DFT results

Formula	Space group	Case	Functional	Remark	Result	experiment
CdZn3SO3	Pm, No. 6	+1.5% isotropic strain within the (001) plane	PET-OMat-S (machine-learned potential)	-	average volume per atom 15.8 A^3/atom	-
SnGe	R3m	-0.8% biaxial strain in the (0001) plane	PBEsol	-	ε⊥ (normal to the (0001) plane) 0.472 %	-
SiSn	P6_3mc, No. 186	-	PBE	-	C44 29.92 GPa; νH 0.226; HV (empirical estimate) 5.634 GPa; longitudinal wave velocity of the polycrystalline aggregate 4.910 km s⁻¹; polycrystalline transverse sound velocity 2.921 km s⁻¹; Debye temperature from elastic wave velocities 317.6 K	-
Li4TaBiNb2O12	R3, No. 146	under uniaxial strain of +3% in the [0001] direction, other dimensions fixed	PBE0@PBE	-	computed direct band gap 4.202 eV	-
LaScO3	P3m1	-	PBEsol	-	CBM effective mass 1.02 mₑ	-
PbSbS2Br	C2/m, No. 12	+1% uniaxial deformation along [100]	PBEsol	-	hole effective mass mh* harmonically averaged over directions 0.825 mₑ; energy relative to the unstrained structure 0.333 meV atom⁻¹; applied uniaxial stress (σ > 0 for tension) 0.389 GPa	-
SiGeN2O	P2_1, No. 4	-1% isotropic strain within the (100) plane	PBEsol	-	average volume per atom 12.7 A^3/atom	-
PbSi3	Fmm2	-	LDA	doubtful	N(E) within ~0.2 eV of EF 0.076 states/eV per atom	-
silver copper mercury iodide (AgCuHgI4)	P222, No. 16	-	PET-MAD-S 1.6 (machine-learned potential)	-	average volume per atom 35.9 A^3/atom	-
SnGe3S4	Pm, No. 6	+0.5% uniaxial deformation along [100]	PBEsol	-	a 3.922 angstrom; cell parameter along the b axis 7.680 angstrom; c lattice constant 5.509 angstrom; density ρ 4.653 g/cm3; average nearest-neighbor distance 2.553 angstrom; shortest Ge nearest-neighbour distance 2.500 angstrom	-
Sc2GeHfO6	R-3, No. 148	at 3 GPa	rSCAN	-	CBM effective mass 1.29 mₑ	-
cubic LaAlO3	Pm-3m, No. 221	under +0.75% shear between [110] and [001]	PBE	-	average nearest-neighbor distance 2.065 angstrom; shortest O nearest-neighbour distance 1.908 angstrom; first-shell O bond distance (max.) 1.908 angstrom	-
lead hafnium titanium oxide (Pb2HfTiO6)	P4/mmm, No. 123	-	SevenNet-0 (machine-learned potential)	without LO-TO splitting	highest-frequency Γ mode without LO–TO splitting 715 cm^-1	-
zirconium hafnium titanium oxide (Zr2HfTiO8)	Immm, No. 71	(001) plane strained biaxially by +1.6%, remaining dimensions unchanged	PBEsol	-	computed direct band gap 2.496 eV	-
Pd	Fm-3m, No. 225	-	SCAN	-	average volume per atom 14.9 A^3/atom	volume = 14.75 Å³/atom (diffraction)
indium scandium nitride (InSc4N5)	I4/m, No. 87	-	PBEsol	-	static εr 42.9	-
iron selenide (FeSe)	P4/nmm, No. 129	+3% uniaxial deformation along [110]	LDA	doubtful	average volume per atom 17.3 A^3/atom	unstrained FeSe (P4/nmm): volume = 19.66 Å³/atom (295 K, diffraction)
In2Al8P5Sb5	Cm	+3% uniaxial strain along [010]	mBJ	-	hole effective mass mh* harmonically averaged over directions 0.402 mₑ	-
Sn2Mo2S7Se	P3m1	-	r2SCAN	doubtful: it includes the strain energy of another functional's geometry	formation energy -0.44 eV per atom	-
Co-Al compound CoAl2	P-3m1, No. 164	at 8 GPa	EAM (force field)	without LO-TO splitting	highest-frequency Γ mode without LO–TO splitting 413 cm^-1	-
tungsten tin sulfide (WSn3S8)	R-3m, No. 166	-1.6% isotropic strain within the (0001) plane	PET-OMAD-S (machine-learned potential)	-	energy relative to the unstrained structure 2.502 meV atom⁻¹; average in-plane stress (tensile positive) -1.146 GPa	-
ZrO2	P42/nmc	-	PET-OMat-S (machine-learned potential)	-	average volume per atom 11.6 A^3/atom	volume = 11.13 Å³/atom (diffraction)
GaB3N2P2	Pmm2, No. 25	-	PET-OMAD-S+D3(BJ) (machine-learned potential)	-	formation energy -0.07 eV per atom	-
silver indium platinum oxide (AgInPt3O8)	R3m, No. 160	-	MACE-MPA-0+D3(BJ) (machine-learned potential)	-	compression modulus 120 GPa	-